{"formula": "A15 Nb3Si", "sg": "Pm-3n", "case": "As substituting for Si, 1 in 8", "xc": "DFT-PBEsol", "N(E) within ~0.4 eV of E_F [states/eV per atom]": 1.038}
{"formula": "B2 PdAl", "sg": "Pm-3m", "case": "antimony substitutional on palladium, site fraction 1/16", "xc": "r²SCAN+rVV10", "N(E) within ~0.4 eV of E_F [states/eV per atom]": 0.268}
{"formula": "monoclinic Sr2ZnGa2", "sg": "C2/m", "case": "(0 1 0) surface plane, film thickness 7.1 Å", "xc": "HSE12", "remark": "doubtful: it includes the strain energy of another functional's geometry", "surface formation energy [J m⁻²]": 0.78}
{"formula": "cubic Cs2NpBr6", "sg": "Fm-3m", "case": "potassium substitutional on cesium, site fraction 1/8", "xc": "DFT (r2SCAN)", "remark": "doubtful: the cell isn't fully relaxed", "substitution energy E_sub [eV]": 0.56}
{"formula": "Tl2HgSiTe4", "sg": "I-42m", "xc": "DFT (r2SCAN)", "a-axis lattice constant [Å]": 8.552, "unit-cell parameter c [Å]": 7.154, "expt.": "a = 8.393, c = 7.04 Å (powder, X-ray diffraction)"}
{"formula": "orthorhombic Zr2Ta2MoC5", "sg": "Imm2", "case": "(0 1 0) surface plane, film thickness 4.5 Å", "xc": "vdW-DF3-opt1", "work function Φ [eV]": 3.40}
{"formula": "Nb5O2", "sg": "I4/mmm", "xc": "PBEsol+DMFT", "largest long-lived d-shell local moment in the paramagnetic state [μB]": 0.124, "largest equal-time local magnetic moment of any d shell [μB]": 1.717, "ratio of the quasiparticle effective mass to the band mass": 1.130}
{"formula": "Pb4SeTe3", "sg": "C2/m", "case": "neutral Te vacancy (site 1 of 3), 48-atom cell, from the pure elements", "xc": "PET-MAD-S 1.6 (machine-learned potential)", "formation energy [eV]": 2.33}